| Formula | Space group | Case | Functional | Remark | Result | experimental value |
|---|---|---|---|---|---|---|
| Br4Sn | P-43m, no. 215 | - | DFT (LDA) | - | Poisson's ratio (Hill average) 0.278 | - |
| ordered Zr0.4Ti0.6N | R-3m, no. 166 | applied [0001]–[1-100] shear of +3% | DFT (LDA) | - | mean distance to the nearest neighbour 2.109 Å; shortest distance from Ti to its first shell of neighbours 2.086 Å; longest distance from Ti to its first shell of neighbours 2.136 Å | - |
| B2 CoTi | - | -2.25% [111] uniaxial strain, lateral dimensions fixed | SCAN | - | net moment 0.45 μB per atom | - |
| wurtzite InP | P63mc | -1.6% uniaxial strain along [1-100] | SevenNet-l3i5 (machine-learned potential) | without LO-TO splitting | top optical phonon 334 cm⁻¹ | unstrained InP (zinc blende (B3), F-43m): highest zone-centre phonon = 306.9 cm⁻¹ (confocal micro-Raman) |
| ordered SnS0.5Se1.5 | C2/m, no. 12 | ε_biax = -1% in the (100) plane | PBEsol+D3 | doubtful | mean electron mass 0.29 electron masses | - |
| CdH4MgO4 | - | sheet, under an in-plane biaxial strain of +4% | DFT-r2SCAN | - | mean electron mass 0.52 electron masses | - |
| LiBiZr2O6 | P4/mmm | - | DFT-PBE | without LO-TO splitting | top optical phonon 752 cm⁻¹ | - |
| IIn2P | P3m1, no. 156 | 3 GPa | PBE+D3(BJ) | - | change in volume -8.646 % | - |
| AlGa2In3P6 | P3m1, no. 156 | - | DFT-PBEsol | - | theoretical band gap 0.71 eV | - |
| C3Hf2Zr | I4/mmm, no. 139 | - | PET-OMat-S (machine-learned potential) | - | energy of formation -0.97 eV per atom | - |
| Al3CuNiRu | P3m1, no. 156 | - | DFT-PBE | doubtful: it includes the strain energy of another functional's geometry | energy of formation -0.50 eV per atom | - |
| As2PbSi | R3m, no. 160 | - | PBEsol+D3(BJ) | - | density of states within about 0.2 eV of the Fermi level 0.453 states/eV per atom; mean Fermi velocity 6.640 10⁵ m/s | - |
| AgTl | P4/mmm, no. 123 | - | PET-OMat-S (machine-learned potential) | doubtful: it relaxed to a cell whose proportions differ from the given one's by over 8% | bulk modulus 34 GPa | - |
| ZrAgZnC2 | I-4m2 | at 1.5 GPa | DFT-PBE | - | volume 18.8 Å³ per atom | - |
| GaP | - | ε_biax = -2% in the (110) plane | PET-OMAD-S (machine-learned potential) | - | energy relative to the unstrained cell 8.297 meV/atom; mean in-plane stress, positive in tension -3.362 GPa | - |
| CrS8Sn2W | - | sheet, under an in-plane biaxial strain of +1.5% | DFT-PBEsol | doubtful: the average over energy may be far from the value at the Fermi level itself, and can even change the other way | density of states within about 0.2 eV of the Fermi level 0.389 states/eV per atom | - |